{"compound": "ordered ZrSn0.5Ge0.5O4", "space_group": "I-42m", "method": "rigid-ion Morse (force field)", "volume per atom [Å³ per atom]": 11.0}
{"compound": "smithsonite (ZnCO3)", "space_group": "R-3c", "method": "PET-OMAD-S (machine-learned potential)", "volume per atom [Å³ per atom]": 9.3, "experimental value": "volume 9.39 Å³/atom (diffraction)"}
{"compound": "Be4CdS3Se2", "space_group": "R3m", "method": "MACE-MPA-0 (machine-learned potential)", "volume per atom [Å³ per atom]": 17.9}
{"compound": "NbC", "space_group": "P63/mmc", "method": "PBE", "volume per atom [Å³ per atom]": 11.2, "experimental value": "NbC (Fm-3m): volume 11.16 Å³/atom (diffraction)"}
{"compound": "NbTa2Ge3Si3", "space_group": "C2", "method": "PBEsol", "volume per atom [Å³ per atom]": 15.1}
{"compound": "MoPt2-type Pt2V", "method": "PET-OMat-S (machine-learned potential)", "volume per atom [Å³ per atom]": 14.7, "experimental value": "volume 14.39 Å³/atom (diffraction)"}
{"compound": "ordered Hf2.5Ti0.5MoN2", "space_group": "C2", "method": "PET-OMAD-S (machine-learned potential)", "volume per atom [Å³ per atom]": 13.9}
{"compound": "Ni2InSb", "space_group": "Pmn21", "method": "PET-OMat-S (machine-learned potential)", "volume per atom [Å³ per atom]": 17.0}
{"compound": "HfZr2TiO8", "space_group": "C222", "method": "MACE-MPA-0 (machine-learned potential)", "volume per atom [Å³ per atom]": 14.0}
{"compound": "AlInO3", "space_group": "R3c", "method": "PBE", "volume per atom [Å³ per atom]": 10.6}
{"compound": "W2MoO9", "space_group": "Cmmm", "method": "LDA+U", "volume per atom [Å³ per atom]": 14.8}
{"compound": "Zn2SO", "space_group": "P-4m2", "method": "AM05", "volume per atom [Å³ per atom]": 15.3}
{"compound": "In8P3NAs4", "space_group": "R3m", "method": "PET-OMAD-S (machine-learned potential)", "volume per atom [Å³ per atom]": 25.4}
{"compound": "Sn14GeC", "space_group": "F-43m", "method": "r2SCAN+rVV10", "volume per atom [Å³ per atom]": 31.2}
{"compound": "Re4Y2Si2BC", "space_group": "C2/m", "method": "PBEsol", "volume per atom [Å³ per atom]": 15.7}
{"compound": "corundum-type In2O3", "space_group": "R-3c", "method": "MACE-MPA-0+D3(BJ) (machine-learned potential)", "volume per atom [Å³ per atom]": 13.0, "experimental value": "volume 12.61 Å³/atom (diffraction)"}
{"compound": "Hf2Zr2CN3", "space_group": "Cmmm", "method": "r2SCAN", "volume per atom [Å³ per atom]": 12.1}
{"compound": "FeB-type HfSi", "space_group": "Pnma", "method": "PBEsol", "volume per atom [Å³ per atom]": 16.8, "experimental value": "volume 16.97 Å³/atom (diffraction)"}
{"compound": "Al3ZrHf4", "space_group": "P-6m2", "method": "SevenNet-0 (machine-learned potential)", "volume per atom [Å³ per atom]": 20.2}
{"compound": "Ta3CrV2C6", "space_group": "P-6", "method": "PBE", "volume per atom [Å³ per atom]": 11.0}
{"compound": "ordered PbS0.5Se0.5", "space_group": "R-3m", "method": "PBE", "volume per atom [Å³ per atom]": 28.4}
{"compound": "BiSn", "space_group": "I-4m2", "method": "PBEsol", "volume per atom [Å³ per atom]": 30.0}
{"compound": "chalcopyrite SnZnP2", "method": "PET-OMAD-S (machine-learned potential)", "volume per atom [Å³ per atom]": 22.3}
{"compound": "3R-MoSSe", "method": "PET-OMAD-S+D3(BJ) (machine-learned potential)", "volume per atom [Å³ per atom]": 17.3}
{"compound": "ordered Al0.5In0.125Ga0.375N", "space_group": "P-4", "method": "MACE-MPA-0 (machine-learned potential)", "volume per atom [Å³ per atom]": 11.6}
{"compound": "ordered Hf0.25Zr0.75C", "space_group": "I4/mmm", "method": "PBE", "volume per atom [Å³ per atom]": 12.9}
{"compound": "NbBiTe4", "space_group": "Pmn21", "method": "PBE+D3(BJ)", "volume per atom [Å³ per atom]": 30.0}
{"compound": "Ga2NAs", "space_group": "R3m", "method": "PBEsol", "volume per atom [Å³ per atom]": 16.7}
{"compound": "orthorhombic GeSe", "method": "LDA", "volume per atom [Å³ per atom]": 21.7, "experimental value": "volume 22.91 Å³/atom (diffraction)"}
{"compound": "Nb2GeS", "space_group": "Imm2", "method": "PBEsol", "volume per atom [Å³ per atom]": 16.1}
{"compound": "hexagonal ZnTe", "space_group": "P63mc", "method": "AM05", "volume per atom [Å³ per atom]": 29.1, "experimental value": "volume 27.59 Å³/atom (diffraction)"}
{"compound": "BaLaCuBO5", "space_group": "P4bm", "method": "r2SCAN", "volume per atom [Å³ per atom]": 13.1, "experimental value": "volume 12.96 Å³/atom (diffraction)"}